First-principles data

Q: What does r2SCAN meta-GGA give for trigonal RbScSiO4 (P31c)?
A: The electronic permittivity by r2SCAN is 2.63.

Task: estimate the r²SCAN+rVV10 result for delafossite AgAlO2 (R-3m).
Answer: density 6.35 g/cm³, energy above competing phases -60 meV/atom and cohesive energy 5.38 eV/atom

Task: estimate the r²SCAN+rVV10 result for kieserite-type CoSO4·H2O.
Answer: volume 9.6 Å³/atom
Measurements on it find a volume of 9.82 Å³/atom (diffraction).

Q: What does r²SCAN+U give for orthorhombic FeVF4 (iron vanadium fluoride) (Cmmm)?
A: The calculated least direct gap is 2.28 eV.

Q: What does r2SCAN meta-GGA give for orthorhombic Ni4GaGe (nickel gallium germanide) (Pmn2_1)?
A: The volume is 11.4 Å³/atom.

Task: estimate the DFT (PBE) result for L12 Pt3Sn (Pm-3m).
Answer: shear modulus 57.4 GPa and Young's modulus 157 GPa

Task: estimate the r2SCAN meta-GGA result for orthorhombic Ca-Hg-In compound CaHgIn (Pnma).
Answer: volume 25.9 Å³/atom

Task: estimate the DFT (PBE) result for cubic Sc2OsSi (scandium osmium silicide) (Fm-3m).
Answer: volume 17.0 Å³/atom